Crystal  Space group  Case  Theory  Remark  Result  experiment
WZrN2  P4/mmm  -  AM05  -  density of electronic states g(E) within roughly 0.2 eV on either side of the Fermi level 0.507 states/eV per atom; mean carrier speed at the Fermi energy 6.205 10⁵ m/s  -
ordered In0.75Al0.25As  Pmm2  -  PET-OMAD-S+D3(BJ) (machine-learned potential)  -  G_Hill 26.60 GPa; Hill-averaged Young's modulus 69.77 GPa; VRH Poisson's ratio 0.312; Vickers hardness (empirical model) 4.016 GPa; longitudinal wave speed cL in a polycrystal 4.256 km s⁻¹; transverse elastic wave velocity in the polycrystal 2.226 km s⁻¹  -
BeAu4S6  R-3m  -  MACE-MPA-0 (machine-learned potential)  -  heat of formation -0.03 eV/atom  -
V2Ti3CN4  R3m  -  PET-MAD-S 1.6 (machine-learned potential)  without LO-TO splitting  top zone-centre optical mode 669 cm-1  -
BiBaLi  P-6m2  -  DFT-PBE  -  D_calc 5.747 g cm⁻³; mean NN distance 3.140 Å; cell length a 4.917 Å; c-axis length 4.874 Å; average distance from the Bi site to its 3 nearest neighbors 2.839 Å  -
ordered Ga0.5Al0.5N  P3m1  -0.8% isotropic strain within the (0001) plane  GLLB-SC  -  electron effective mass 0.29 m_e  -
Tl2As2TiS6  P-3  -  DFT-PBE  -  stiffness matrix element C13 12.83 GPa; stiffness matrix element C33 27.44 GPa; stiffness matrix element C44 9.15 GPa; VRH Poisson's ratio 0.277; longitudinal wave speed cL in a polycrystal 3.094 km s⁻¹; transverse elastic wave velocity in the polycrystal 1.719 km s⁻¹  -
Ir2Pt2GeSi3  Pm  -1% biaxial strain in the (001) plane  DFT-r2SCAN  -  cell length a 5.440 Å; lattice parameter b 3.538 Å; c-axis length 6.169 Å; D_calc 13.03 g cm⁻³; mean NN distance 2.409 Å; shortest Ir–neighbor distance in the first coordination shell 2.389 Å  -
Co9LaP4  I4/mcm  -  DFT-PBE  -  volume 12.1 Å³ per atom  -
MnTiO3  R3c  at 2.5 GPa  DFT-r2SCAN  -  highest spin magnetic moment among all atomic sites 4.440 μB  MnTiO3 (R3c) at ambient pressure: ordered moment 3.9 μB (for Mn, at 2 K, by neutron diffraction)
Ni  Fm-3m  -  DFT-PBEsol  -  net spin moment 0.60 μB/atom  saturation moment per atom 0.616 μB
SiGe5  I-4m2  -  revTPSS  -  heat of formation 0.01 eV/atom  -
pyrochlore Ti2La2O7  Fd-3m  +1% isotropic strain within the (110) plane  PET-MAD-S 1.6+D3(BJ) (machine-learned potential)  -  elastic strain energy 2.808 meV per atom; average in-plane stress (tensile positive) 3.368 GPa  -
Hf3SnO8  Pmm2  -1% uniaxial strain along [100]  DFT-PBE  doubtful  mh* (harmonic average over directions) 1.443 m_e  -
Ge3Si3N8  R-3m  -  rSCAN  doubtful: it includes the strain energy of another functional's geometry  heat of formation -0.66 eV/atom  -
AlBSb2  P-6m2  -  r2SCAN+rVV10  -  volume 29.9 Å³ per atom  -